Experiment gives Cu2SnTe3 (Imm2) a = 4.274, b = 12.833 Å (powder XRD, on the paper's own axes). Experiment gives unstrained Cu2SnTe3 (cubic, F-43m) a density of 6.23 g/cm³. When Cu2SnTe3 (space group Imm2) (+0.5% biaxial strain parallel to (010)) is calculated with r²SCAN, the a is 4.384 Å, the cell length b is 12.94 Å, the c is 6.112 Å, the mass per unit volume is 6.022 g cm⁻³, the mean nearest-neighbour distance is 2.616 Å and the d_min(Cu–first shell) is 2.579 Å.
Experiment gives Gd2CuO4 (I4/mmm) at ambient pressure an optical gap of 1.36 eV. When Gd2CuO4 (space group I4/mmm) (at 8 GPa) is calculated with HSE (remark: doubtful: a missing or small moment may come from starting with too little spin, or none), the calculated bandgap energy is 0.00 eV.
When CoCuO4 (space group I41md) (at 12 GPa) is calculated with MACE-MPA-0 (machine-learned potential), the V/N is 9.0 Å^3/atom.
We ran GGA-PBEsol on EuIn2 (space group Imma) (at the lattice parameters of EuCd2) and found that its magnetic moment is 2.42 Bohr magnetons per atom.
We ran r²SCAN on MnFe11Ag4Pd2Ni2 (space group I4mm) and found that its electronic density of states near the Fermi level (within about 0.4 eV) is 0.696 states/eV per atom, its spin polarization near the Fermi level is -62.64 % and its maximum spin magnetic moment on a single atom is 3.891 μ_B.
When SiO2 (space group P6322) (uniaxial [1-100] strain of -3%) is calculated with HSE, the energy difference ΔE with respect to the unstrained lattice is 3.681 meV/atom and the uniaxial stress (tension positive) is -2.337 GPa.
We ran HSE on Cd3Zn2STe4 (space group Cm) and found that its V/N is 30.5 Å^3/atom.
In the lab, TiMnO3 (R-3) shows a volume of 10.89 Å³/atom (diffraction). When TiMnO3 (space group R3c) is calculated with GGA-PBEsol (remark: not the ground state), the V/N is 10.5 Å^3/atom.
When LaY2Co2B2O3 (space group I4/mmm) (+1% equibiaxial strain in (001), other strain components zero) is calculated with r²SCAN, the electronic density of states near the Fermi level (within about 0.2 eV) is 0.288 states/eV per atom, the energy difference ΔE with respect to the unstrained lattice is 3.037 meV/atom and the mean in-plane stress (negative in compression) is 3.969 GPa.
When SbB3N4 (space group Cm) is calculated with rev-vdW-DF2, the mass per unit volume is 3.788 g cm⁻³, the mean nearest-neighbour distance is 1.532 Å, the a is 7.578 Å, the cell length b is 2.648 Å, the c is 9.283 Å and the ∠(a, c) of the conventional cell is 98.41 deg.
We ran r²SCAN on Mn3B7O13Br (space group F-43c) (spins up-up-down) and found that its magnetic moment is 0.21 Bohr magnetons per atom.
We ran r²SCAN on LiTaO3 (space group Pnma) and found that its average electron effective mass is 1.06 m_0.